First-principles data

| formula | symmetry | measured | method | result |
|---|---|---|---|---|
| VOF3 | I41/a, No. 88 | - | r2SCAN | calculated Eg^dir 3.67 eV |
| VFe2Se3 | P21/m, No. 11 | - | HSE06 | calculated Eg^dir 0.63 eV |
| SnAl4Te4 | Pa-3, No. 205 | - | HSEsol | calculated Eg^dir 1.99 eV; density ρ 4.66 g cm⁻³; formation energy with respect to competing phases 15 meV atom⁻¹ |
| orthorhombic GeS | - | smallest direct gap 1.6 eV (single crystal, room-temperature absorption) | r2SCAN+D4 | calculated Eg^dir 1.32 eV |
| BeKAs | P63/mmc, No. 194 | - | HSE06 | calculated Eg^dir 1.83 eV |
| Ca2BN2Cl | R-3m, No. 166 | Ca2BN2Cl (Pnma): band gap 3.99 eV (powder, diffuse reflectance) | HSE06 | calculated Eg^dir 4.58 eV |
| TaOF3 | Immm, No. 71 | - | HSE06 | calculated Eg^dir 4.49 eV |
| SrBeC2N4 | I4/mcm, No. 140 | - | r2SCANh | calculated Eg^dir 4.40 eV; calculated band gap in the presence of spin-orbit coupling 3.74 eV; density ρ 2.99 g cm⁻³; formation energy with respect to competing phases 34 meV atom⁻¹ |
| LaYN2 | R-3m | - | HSE06 | calculated Eg^dir 1.10 eV; density ρ 6.46 g cm⁻³; formation energy with respect to competing phases 51 meV atom⁻¹ |
| MgRbH3 | P63/mmc, No. 194 | - | HSE06 | calculated Eg^dir 4.47 eV |
| Cu6HfTaTe7I | R3m | - | HSE06 | calculated Eg^dir 0.70 eV |
| MgPo | F-43m | - | HSE06 | calculated Eg^dir 1.88 eV |
| Nb2Bi2Li2O9 | P-3c1, No. 165 | - | HSEsol | calculated Eg^dir 4.29 eV; calculated band gap in the presence of spin-orbit coupling 3.93 eV; density ρ 6.20 g cm⁻³; formation energy with respect to competing phases 105 meV atom⁻¹ |
| Zn2I5Cl | C2/c | - | r2SCANh | calculated Eg^dir 2.86 eV; calculated band gap in the presence of spin-orbit coupling 2.65 eV; density ρ 4.11 g cm⁻³; formation energy with respect to competing phases 12 meV atom⁻¹ |
| SnMgTl2Te4 | I-42m, No. 121 | - | HSE06 | calculated Eg^dir 0.98 eV; calculated band gap in the presence of spin-orbit coupling 0.79 eV |
| K5O2Br3 | Pcca, No. 54 | - | HSE06 | calculated Eg^dir 3.23 eV |
| Al5Sb4P | R3m, No. 160 | - | HSE06 | calculated Eg^dir 0.95 eV; calculated band gap in the presence of spin-orbit coupling 0.73 eV |
| Sn2Cu3KO6 | C2/m, No. 12 | - | r2SCAN | calculated Eg^dir 0.47 eV; calculated band gap in the presence of spin-orbit coupling 0.47 eV |
| Hg13Cd2As8Cl12 | P21/c | - | HSE06 | calculated Eg^dir 2.52 eV |
| Cs2PbGe | I-42d | - | r2SCANh | calculated Eg^dir 1.31 eV; calculated band gap in the presence of spin-orbit coupling 1.22 eV; density ρ 5.17 g cm⁻³; formation energy with respect to competing phases 18 meV atom⁻¹ |
| TiBi12O20 | I23, No. 197 | density 9.1 g/cm³ (sillenite, single crystal, pycnometry) | HSE06 | calculated Eg^dir 4.01 eV; density ρ 8.90 g cm⁻³; formation energy with respect to competing phases 0 meV atom⁻¹ |
| rock-salt LaP | Fm-3m | - | HSE06 | calculated Eg^dir 0.49 eV |
| Pa2MgO6 | P-3m1, No. 164 | - | HSE06 | calculated Eg^dir 4.69 eV; density ρ 8.69 g cm⁻³; formation energy with respect to competing phases 68 meV atom⁻¹ |
| Tl2CaSe2 | R-3m | - | HSE06 | calculated Eg^dir 1.70 eV |
| CuCdAuSiTe4 | I-4 | - | HSE06+D3 | calculated Eg^dir 1.08 eV; density ρ 6.76 g cm⁻³ |
| SnTiSi2Se6 | P-31c, No. 163 | - | HSE06 | calculated Eg^dir 1.26 eV |
| Ca2TeSe | R-3m, No. 166 | - | HSE06 | calculated Eg^dir 3.28 eV |
| Bi2O5Te | Aem2, No. 39 | band gap 3.21 eV | HSE06 | calculated Eg^dir 3.14 eV |
| Be2Ge3O8 | Pmn21 | - | HSE06 | calculated Eg^dir 4.28 eV |
| ZrHfO4 | Cmmm, No. 65 | - | PBE0 | calculated Eg^dir 6.14 eV; calculated band gap in the presence of spin-orbit coupling 6.14 eV; density ρ 7.29 g cm⁻³; formation energy with respect to competing phases 43 meV atom⁻¹ |
| Th3PoO8 | R-3m, No. 166 | - | HSE06 | calculated Eg^dir 4.94 eV; density ρ 10.08 g cm⁻³; formation energy with respect to competing phases 32 meV atom⁻¹ |
| PbHfO3 | I4/m | PbHfO3 (perovskite, Pbam): band gap 3.4 eV (optical measurement) | HSE06 | calculated Eg^dir 3.42 eV |